First-principles data

HSE06@PBE run on Mo3 S8 W1, nanosheet, biaxial in-plane strain ε = +0.8% finished: theoretical smallest direct gap = 2.089 eV
GGA-PBEsol run on Al1 N6 Sc5 [#155] finished: hole eff. mass (directional harmonic avg.) = 0.377 m₀, Voigt–Reuss–Hill shear modulus = 72.42 GPa, E_VRH = 190.8 GPa, ν_H = 0.317, longitudinal sound velocity v_l (polycrystalline) = 8.586 km/s
rSCAN run on Cd1 N2 Si1 [#160], 8 GPa finished: average volume per atom = 11.6 Å³/atom
r2SCAN+D3(BJ) run on Mo1 Se3 Te1 W1 [#156], -3.6% (0001) biaxial strain finished: strain along the (0001) plane normal = 1.645 %
GGA-PBEsol run on Hf3 Nb1 O8 [#21] finished: average volume per atom = 13.6 Å³/atom
CHGNet 0.3.0 (machine-learned potential) run on CdMnTe2 [Cm], +1.5% biaxial strain in the (001) plane, other dimensions held finished: elastic strain energy = 4.113 meV/atom, half-trace of the in-plane stress tensor (compression negative) = 1.332 GPa
GGA-PBE run on chalcopyrite copper gallium selenide [#122] finished: theoretical band gap = 0.22 eV [experimental value: band gap 1.7 eV (chalcopyrite, 298 K)]
MACE-MPA-0 (machine-learned potential) run on Nb1 Ru4 Ta3 [#47] finished: lowest zone-centre optic mode frequency (negative when imaginary) = 26.75 1/cm
rSCAN run on Li1 Zn3 [#194] finished: average DOS within approximately ±0.2 eV of the Fermi level = 0.232 states/eV per atom
GGA-PBE run on MnP-type nickel monosilicide [#62], ε_biax = +2% in the (001) plane, all other strains zero finished: average DOS within approximately ±0.2 eV of the Fermi level = 0.286 states/eV per atom, elastic strain energy = 11.12 meV/atom, half-trace of the in-plane stress tensor (compression negative) = 7.237 GPa
LDA run on MnWSn [P63/mmc], on the lattice of MnFeSn finished: net magnetic moment μ = 0.65 μB/atom
GFN1-xTB (tight binding) run on Bi3 In1 Te3 [#160], +2% (0001) biaxial strain finished: average volume per atom = 30.8 Å³/atom
r²SCAN run on Ba1 Cu1 F4 [#36] finished: theoretical band gap = 0.00 eV
GGA-PBEsol run on SnZnO2 [R3m] finished: E_f = -1.20 eV/atom
HSE06@PBE run on 3R-tungsten disulphide [#160] finished: theoretical smallest direct gap = 2.503 eV [experimental value: smallest direct gap 2.06 eV (3R, 77 K, A exciton transition energy, exciton binding not added)]
LAK run on Al1 Bi1 Se2 Te1 [#160] finished: theoretical band gap = 0.78 eV
GGA-PBEsol run on As2 B1 Ga1 [#115] finished: average volume per atom = 17.8 Å³/atom
GGA-PBE run on C2 Hf1 N3 Nb2 Zr2 [#44], uniaxial [100] strain of +2.4% finished: theoretical band gap = 0.00 eV
r²SCAN run on C14 Laves phase ThMn2 [P63/mmc] finished: average DOS within approximately ±0.4 eV of the Fermi level = 1.055 states/eV per atom, spin polarization near the Fermi level = -33.70 %, largest local magnetic moment (spin contribution) = 3.627 μ_B
SCAN run on Zr2HfCN2 [I4/mmm] finished: average DOS within approximately ±0.2 eV of the Fermi level = 0.249 states/eV per atom
GFN1-xTB (tight binding) run on BC8 silicon (remark: without LO-TO splitting) finished: highest-frequency Γ mode without LO–TO splitting = 387 1/cm [experimental value: Si (Fd-3m): highest zone-centre phonon 520 cm⁻¹ (Raman scattering)]
PET-MAD-S 1.6 (machine-learned potential) run on Bi2 Se1 [#141], uniaxial [001] strain of +1% finished: average volume per atom = 32.2 Å³/atom
GGA-PBEsol run on Ga1 In1 O2, nanosheet (remark: doubtful) finished: VBM depth below vacuum = 6.32 eV
GGA-PBE run on O9 Te1 W2 [#65], +4.5% [100]/[001] shear strain finished: nearest-neighbor distance averaged over all atoms = 1.917 Å, minimum distance from W to its nearest neighbors = 1.916 Å, longest W–X distance (X = first-shell neighbor) = 1.920 Å
HSE06@PBE run on LiCaAlF6 [P-31c], -0.75% biaxial strain in the (0001) plane finished: theoretical band gap = 10.21 eV [experimental value: unstrained LiCaAlF6 (P-31c): band gap 12.65 eV (single crystal, synchrotron VUV reflection and luminescence excitation spectra)]
HSE06@PBE run on Al3 In1 N4 [#6], +1.5% (001) biaxial strain finished: theoretical smallest direct gap = 3.104 eV
PET-OMAD-S (machine-learned potential) run on As2 In6 P3 Sb1 [#115], uniaxial [110] strain of -2.4% finished: average volume per atom = 27.6 Å³/atom
MACE-MPA-0 (machine-learned potential) run on Al1 La2 Mn1 O6 [#123] finished: Voigt–Reuss–Hill shear modulus = 89.35 GPa, E_VRH = 228.9 GPa, c11 = 289.6 GPa, c12 = 121.6 GPa, c13 = 128.4 GPa, c33 = 238.4 GPa
r²SCAN run on fcc palladium, uniaxial [111] strain of -0.5% finished: average DOS within approximately ±0.2 eV of the Fermi level = 2.071 states/eV per atom, average band velocity magnitude at E_F = 2.888 10⁵ m/s, elastic strain energy = 0.175 meV/atom, uniaxial stress (+ tensile, − compressive) = -0.809 GPa
MEAM (force field) run on Co5 Fe6 Ni1 [#47], +3% [010]/[100] shear strain finished: elastic strain energy = 5.050 meV/atom, shear stress component = 4.634 GPa
GGA-PBEsol run on GaAlBi2 [P3m1], +1% biaxial strain in the (0001) plane finished: average volume per atom = 32.3 Å³/atom
revPBE run on C2 Si1 Ti1 [#186] finished: electron band mass = 0.37 m₀